First-principles data

Ni2B (I4/mcm), at 8 GPa / DFT (LDA) / average volume per atom: 8 Å³/atom; vs experiment: Ni2B (I4/mcm) at ambient pressure: volume 8.82 Å³/atom (diffraction)
Ga4AsBi3 (I-42m) / DFT (r2SCAN) / average volume per atom: 29 Å³/atom
TaNbRh2Pt2Zn2 (C222) / DFT-PBEsol / average volume per atom: 15 Å³/atom
MgCu4P2 (P42/mnm) / DFT (r2SCAN) / average volume per atom: 14 Å³/atom
Ti6Si2C (P-62m) / DFT (r2SCAN) / average volume per atom: 14 Å³/atom
Zr3S2Se4 (R3), -1% uniaxial strain along [0001] / rVV10 / average volume per atom: 25 Å³/atom
NbNi4 (I4/m) / DFT (r2SCAN) / average volume per atom: 12 Å³/atom
Nb2IrAl3 (P63/mmc) / hybrid DFT (HSE06) / average volume per atom: 15 Å³/atom
La6AsP3Se2 (C2) / DFT-PBEsol / average volume per atom: 27 Å³/atom
body-centered tetragonal ZnO, +1.6% uniaxial strain along [001] / PET-OMAD-S (machine-learned potential) / average volume per atom: 12 Å³/atom; vs experiment: unstrained ZnO (P63mc): volume 11.90 Å³/atom (293 K, diffraction)
Zr3MnO (Pm-3m) / SCAN+rVV10 / average volume per atom: 17 Å³/atom
BaHfP2 (R-3m) / vdW-DF-C09 / average volume per atom: 24 Å³/atom
RhTeS2 (C2/m), +1.6% biaxial strain in the (001) plane / r²SCAN+SOC / average volume per atom: 22 Å³/atom
tungstenite (WS2) (P6_3/mmc), +1% uniaxial strain along [1-100] / GFN1-xTB (tight binding) (remark: doubtful: it relaxed to a cell whose proportions differ from the given one's by over 8%) / average volume per atom: 17 Å³/atom; vs experiment: unstrained WS2 (P63/mmc): volume 17.68 Å³/atom (diffraction)
SnGe5C2 (Cmm2) / PET-OMAD-S (machine-learned potential) / average volume per atom: 18 Å³/atom
Cu2CdSnSeTe3 (Cm), -3% uniaxial strain along [010] / hybrid DFT (HSE06) / average volume per atom: 29 Å³/atom
NbW3 (P4/mmm) / DFT (LDA) / average volume per atom: 16 Å³/atom
NaInRuH6 (P312) / DFT (LDA) / average volume per atom: 11 Å³/atom
tetragonal AgInSe2, -4.5% uniaxial strain along [110] / r²SCAN+D4 / average volume per atom: 27 Å³/atom; vs experiment: unstrained AgInSe2 (I-42d): volume 27.27 Å³/atom (diffraction)
Sc3GaAl3Ge2 (P-62m) / DFT-PBEsol / average volume per atom: 17 Å³/atom
α-Zn3V2O8 / N12 / average volume per atom: 11 Å³/atom
Al4AsSb3 (P-4m2), +2% uniaxial strain along [100] / DFT (r2SCAN) / average volume per atom: 28 Å³/atom
Ti6IrPd (I4/mmm) / DFT (r2SCAN) / average volume per atom: 16 Å³/atom
KFeF6 (R-3m) / B3LYP / average volume per atom: 15 Å³/atom
Ag2AcScSe4 (P2/m) / r²SCAN+SOC / average volume per atom: 25 Å³/atom
PtCuAl2 (P-6m2) / MACE-MPA-0 (machine-learned potential) / average volume per atom: 15 Å³/atom
MgCu (P4/mmm) / PET-MAD-S 1.6 (machine-learned potential) / average volume per atom: 15 Å³/atom
In2AlGaSe6 (P1) / DFT (r2SCAN) / average volume per atom: 28 Å³/atom
BaAuSn3 (I4mm) / SevenNet-l3i5 (machine-learned potential) / average volume per atom: 29 Å³/atom; vs experiment: volume 27.75 Å³/atom (293 K, diffraction)
cotunnite-type PbBr2 (Pnma), at 4 GPa / DFT (r2SCAN) / average volume per atom: 28 Å³/atom; vs experiment: PbBr2 (Pnma) at ambient pressure: volume 30.32 Å³/atom (diffraction)
CsInTe2 (I-4m2) / DFT (LDA) / average volume per atom: 37 Å³/atom; vs experiment: CsInTe2 (C2/c): volume 42.56 Å³/atom (293 K, diffraction)
Ba2LuPO6 (Fm-3m) / HISS+SOC / average volume per atom: 12 Å³/atom